| compound | space group | theory | volume [Å³/atom] | measured |
|---|---|---|---|---|
| In2Cu2Se3S | C2, No. 5 | r2SCAN meta-GGA | 23.6 | - |
| MnInSiO5 | Pnnm | r2SCAN+U | 13.6 | - |
| Bi2Ir2O7 | Fd-3m | r2SCAN meta-GGA | 12.5 | - |
| Al2ScYC2O2 | R-3m, No. 166 | r2SCAN meta-GGA | 12.5 | - |
| BiY2O2 | I4/mmm, No. 139 | GGA-PBEsol | 19.6 | - |
| Ca3Te2S | C2/c | r2SCAN+rVV10 | 28.9 | - |
| GaSbS4 | P2/m | r2SCAN+rVV10 | 21.4 | - |
| AlTbSi2 | P-3m1, No. 164 | r2SCAN meta-GGA | 19.6 | - |
| Mg5CdO6 | P-3m1 | r2SCAN meta-GGA | 9.9 | - |
| BaYCuS3 | Cmcm | r2SCANh | 23.1 | - |
| CuTbSb2 | P4/nmm, No. 129 | r2SCAN meta-GGA | 22.8 | volume = 22.33 Å³/atom (diffraction) |
| CaGeO3 | P-1 | r2SCAN meta-GGA | 13.5 | volume = 14.31 Å³/atom (diffraction) |
| TaAlSrO5 | C2/c, No. 15 | HSE06 hybrid DFT | 13.3 | - |
| RbTbSe2 | R-3m | r2SCAN meta-GGA | 30.8 | volume = 30.37 Å³/atom (153 K, diffraction) |
| ZnNiLa2 | P21/m, No. 11 | r2SCAN+rVV10 | 24.7 | - |
| AlIn3N4 | Cm, No. 8 | r2SCANh | 14.1 | - |